Calculated properties

crystal, space group, case, theory, remark, result, expt.
NiPtFe, #156, "biaxial ε∥ = -2%, (0001) plane", r²SCAN, -, electronic DOS in a window of about ±0.2 eV centered on the Fermi energy 0.724 states/eV per atom; average Fermi velocity 4.641 10⁵ m/s; electron spin polarization in an energy window around EF -59.41 %; highest spin moment of any atom 3.008 μB, -
vanadium monotelluride, #63, -, WC, doubtful: it relaxed to a cell whose proportions differ from the given one's by over 8%, highest spin moment of any atom 2.301 μB, -
Al₂CaSi₂, #164, -, PBEsol+D3, -, electronic DOS in a window of about ±0.2 eV centered on the Fermi energy 0.146 states/eV per atom, -
B₆N₅P, #8, -, MACE-MPA-0 (machine-learned potential), without LO-TO splitting, highest optical phonon frequency at Γ 956 cm^-1, -
Zr₂Zn, #139, -, GGA-PBEsol, -, electronic DOS in a window of about ±0.2 eV centered on the Fermi energy 1.062 states/eV per atom; average Fermi velocity 2.895 10⁵ m/s, -
In2GaAl2P5, Imm2, -, DFT-LDA, -, directional harmonic mean hole mass ⟨1/mh*⟩⁻¹ 0.368 m0, -
SnSrS₃, #160, at a pressure of 1 GPa, GGA-PBE, -, calculated energy gap 0.3 eV, -
AlGa₂GdO₆, #8, -, GGA-PBEsol, -, calculated energy gap 2.4 eV, -
AlGa₂As₃, #44, -, PET-MAD-S 1.6 (machine-learned potential), -, formation energy per atom -0.5 eV/atom, -
In₄CdAs₄S, #160, "biaxial ε∥ = +0.5%, (101̄0) plane", GGA-PBEsol, -, strain energy Es 0.341 meV per atom; mean biaxial stress (tension positive) 0.451 GPa, -
HfZrSe4, -, "sheet, +3% uniaxial strain along a shortest lattice vector", PET-MAD-S 1.6 (machine-learned potential), -, strain energy Es 7.011 meV per atom; uniaxial stress (tension positive) 1.798 N/m, -
GaLu₃N₄, #221, -, GGA-PBE, doubtful: it includes the strain energy of another functional's geometry, formation energy per atom -1.3 eV/atom, -
Co₇Mn₄Gd₃B₄, #65, -, PBE+U, -, highest spin moment of any atom 7.040 μB, -
Al₂CoPtRu₂, #99, -, GGA-PBE, -, crystal density 10.44 g cm⁻³; mean nearest-neighbor separation 2.550 Å; lattice parameter a 2.915 Å; unit-cell parameter c 9.547 Å; Co-site bond length averaged over the 13 nearest neighbours 2.679 Å, -
lanthanum(II) bromide, -, "nanosheet, biaxial strain ε∥ = +2%", GGA-PBEsol, -, electronic DOS in a window of about ±0.2 eV centered on the Fermi energy 1.539 states/eV per atom, -
rutile hafnium dioxide, -, -, GGA-PBEsol, -, calculated lowest direct band-gap energy E_dir 3.737 eV, HfO2 (phase not stated): smallest direct gap 5.9 eV
scandium monosulphide, #225, using the LaS cell parameters, WC, -, electronic DOS in a window of about ±0.2 eV centered on the Fermi energy 0.947 states/eV per atom; average Fermi velocity 4.478 10⁵ m/s; arithmetic mean of the Voigt and Reuss shear moduli 10.02 GPa; Hill-averaged Young's modulus 20.87 GPa; c11 13.27 GPa; c12 4.75 GPa, -
Sn₃Ge₅C₂, #44, "biaxial ε∥ = +1.5%, (001) plane", GGA-PBE, -, strain energy Es 3.381 meV per atom; mean biaxial stress (tension positive) 1.611 GPa, -
Ni₅Pt, #47, -, r²SCAN, -, electronic DOS in a window of about ±0.2 eV centered on the Fermi energy 1.236 states/eV per atom; electron spin polarization in an energy window around EF -73.12 %; highest spin moment of any atom 0.807 μB, -
NbRb₃Se₄, #121, -, PET-OMat-S (machine-learned potential), without LO-TO splitting, highest optical phonon frequency at Γ 304 cm^-1, -
Al₃NO₃, #166, [0001] axis strained uniaxially by -1%, AM05, -, calculated energy gap 4.2 eV, -
SiGe₃, #115, +3.6% biaxial (001) strain at constant perpendicular cell length, GGA-PBE, -, lowest zone-centre optic mode frequency (negative when imaginary) 89.23 cm^-1, -
MoW₃Se₈, #187, [112̄0] axis strained uniaxially by +2%, HSE06@PBE, -, calculated lowest direct band-gap energy E_dir 1.815 eV, -
6R-tantalum(IV) selenide, -, "initial structure: R3m, variant 2", PBE+D3(BJ), -, formation energy per atom -0.8 eV/atom, -
hexagonal close-packed aluminium, -, -, PET-OMat-S (machine-learned potential), -, cell volume per atom 17 Å³ per atom, Al (Fm-3m): volume 16.60 Å³/atom (diffraction)
Ga₂ScLaO₆, #123, -, GGA-PBE, without LO-TO splitting, highest optical phonon frequency at Γ 790 cm^-1, -
Ba2TiMoO6, P4/mmm, -, GGA-PBE, -, formation energy per atom -2.8 eV/atom, -
SnGeSSe, #6, -, rev-vdW-DF2, -, cell volume per atom 24 Å³ per atom, -
zinc metatitanate, #148, using the CdTiO₃ cell parameters, GGA-PBEsol, -, calculated energy gap 3.0 eV, unstrained ZnTiO3 (R-3): band gap 3.1 eV
rock-salt tantalum(IV) carbide, -, -, r²SCAN, -, cell volume per atom 11 Å³ per atom, volume 11.04 Å³/atom (diffraction)
Zn₃CdMg₂O₆, #8, [001] axis strained uniaxially by -0.75%, GGA-PBEsol, -, lowest zone-centre optic mode frequency (negative when imaginary) 59.99 cm^-1, -
CuAu-ordered AlGaAs₂, #115, -, r²SCAN, without LO-TO splitting, highest optical phonon frequency at Γ 375 cm^-1, -